Computed values

Task: estimate the PBEsol+DMFT result for TiFe4In [#216] ((111) in-plane biaxial strain of +1.6%).
Answer: largest long-lived d-shell local moment in the paramagnetic state 1.171 μB, largest instantaneous d-shell magnetic moment 2.071 μB and mass enhancement factor 2.645

Q: What does PBEsol give for GaAl5P4Sb2 [#8]?
A: The atomic volume is 22.9 Å³/atom.

Task: estimate the B3PW91 result for fersmite (CaNb2O6).
Answer: computed band gap 5.61 eV

Task: estimate the HSE06 result for Hf2Ti2Al3 [#191] (ε_[1-100] = +3%, uniaxial).
Answer: density of electronic states g(E) within roughly 0.2 eV on either side of the Fermi level 0.308 states/eV per atom

Q: What does r2SCAN+D3(BJ) give for PtAgBr6 [#12]?
A: The crystal density is 5.611 g/cm³, the mean NN distance is 2.507 Å, the unit cell dimension a is 6.568 Å, the length of lattice vector b is 10.78 Å, the c is 6.742 Å and the conventional-cell β is 104.0 degrees.

Q: What does LAK give for AgCu5P [P4/mmm] (+2.4% biaxial strain in the (100) plane)?
A: The computed band gap is 0.00 eV.

Q: What does SCAN+rVV10 give for Li2HgGeS2Se2 [Fmm2] (+1% biaxial strain in the (001) plane) (remark: doubtful)?
A: The hole effective mass mh* harmonically averaged over directions is 0.574 mₑ.

Q: What does HSE06 give for CaH2 [Fm-3m] (-1% biaxial strain in the (001) plane)?
A: The computed band gap is 1.03 eV.

Task: estimate the optB88-vdW result for W2VSe6 [#12].
Answer: net magnetization 0.08 μ_B/atom

Task: estimate the r2SCAN+D3(BJ) result for Hf3ZrS5Te3 [#156] ((0001) in-plane biaxial strain of +0.8%).
Answer: out-of-plane strain ε⊥ for the (0001) orientation -0.434 %

Task: estimate the PBEsol result for MnIr2Al3 [#123] ((110) in-plane biaxial strain of -3.6%).
Answer: density of electronic states g(E) within roughly 0.2 eV on either side of the Fermi level 0.424 states/eV per atom, spin polarization ratio near the Fermi energy -68.33 %, maximum spin magnetic moment on a single atom 1.388 μB, strain-induced change in total energy 48.08 meV atom⁻¹ and mean in-plane stress σ∥ (positive = tensile) -17.93 GPa

Q: What does PBEsol+DMFT give for Ba2ScFeO6 [#225]?
A: The computed band gap is 1.77 eV.

Q: What does optB86b-vdW give for C10H12Cl2AgN4O2 [#2]?
A: The computed band gap is 0.00 eV.

Q: What does PBEsol give for LaTa2Fe3 [#123] (collinear AFM, moments changing sign from one (100) plane to the next)?
A: The crystal density is 11.86 g/cm³ and the mean NN distance is 2.611 Å.

Q: What does r2SCAN+rVV10 give for SnVPt2Se8 [#10]?
A: The density of electronic states g(E) within roughly 0.4 eV on either side of the Fermi level is 0.290 states/eV per atom, the spin polarization ratio near the Fermi energy is 43.06 %, the G_VRH is 22.35 GPa, the E_Hill is 57.18 GPa, the maximum spin magnetic moment on a single atom is 1.617 μB and the polycrystalline Poisson's ratio ν (Hill average) is 0.279.

Q: What does HSE06 give for MgHfTiO5 [#36] ((001) in-plane biaxial strain of +1.6%)?
A: The computed lowest direct band-gap energy E_dir is 4.919 eV.

Q: What does SevenNet-l3i5 (machine-learned potential) give for TiNi7 [#187]?
A: The lowest ω_opt(Γ) (< 0 if imaginary) is 126.4 cm⁻¹.

Q: What does RS-DDH give for Ga2B2P3Sb [#160]?
A: The computed band gap is 1.14 eV.

Q: What does r²SCAN give for Pd3Te8 [R-3] (at 2 GPa)?
A: The unit cell dimension a is 9.397 Å, the c is 10.73 Å, the crystal density is 8.136 g/cm³, the mean NN distance is 2.677 Å, the minimum first-shell coordination distance d_min of Te is 2.663 Å and the maximum distance from Te to its first-shell neighbors is 3.158 Å.

Q: What does DD-RSH-CAM give for KBrI6 [#166]?
A: The computed band gap is 2.32 eV.

Q: What does PBEsol give for YFe2Ge2 [#139] (remark: doubtful: it relaxed to a cell whose proportions differ from the given one's by over 8%)?
A: The atomic volume is 15.4 Å³/atom.

In experiments on Ga2PAs (alloy, F-43m), the band gap is 2.0 eV (300 K).
Task: estimate the GW (G0W0@PBE) result for Ga2PAs [P-4m2].
Answer: computed band gap 1.82 eV

Task: estimate the r²SCAN result for Ni5Ge [#12].
Answer: density of electronic states g(E) within roughly 0.2 eV on either side of the Fermi level 0.948 states/eV per atom, spin polarization ratio near the Fermi energy -54.39 % and maximum spin magnetic moment on a single atom 0.448 μB

Task: estimate the WC result for Nb4Re [#87].
Answer: density of electronic states g(E) within roughly 0.2 eV on either side of the Fermi level 0.825 states/eV per atom

Task: estimate the PBEsol result for Y2PdCu3Ga4 [P-4m2].
Answer: density of electronic states g(E) within roughly 0.2 eV on either side of the Fermi level 0.494 states/eV per atom

Experiment gives Nb2O5 (orthorhombic, Pbam) a band gap of 3.5 eV.
Q: What does GLLB-SC give for Nb2O5 [#55]?
A: The computed lowest direct band-gap energy E_dir is 4.902 eV.

Task: estimate the RPA@PBEsol result for MoFe3 [#221] (remark: doubtful: it includes the strain energy of another functional's geometry).
Answer: enthalpy of formation 0.19 eV/atom

Task: estimate the PET-OMAD-S (machine-learned potential) result for W2Co2NiRh [C2] (+0.8% biaxial strain in the (001) plane).
Answer: atomic volume 12.6 Å³/atom

Q: What does HSE06 give for MnTiF6 [P-1]?
A: The atomic volume is 15.7 Å³/atom.

Q: What does PET-OMat-S+D3(BJ) (machine-learned potential) give for Sc4C3 [#220] ((001) in-plane biaxial strain of +1.5%)?
A: The atomic volume is 13.2 Å³/atom.

Task: estimate the BEEF-vdW result for Ba2HfO4 [#139].
Answer: atomic volume 17.1 Å³/atom

Q: What does PBEsol give for RhGeS [P21/c]?
A: The atomic volume is 16.1 Å³/atom.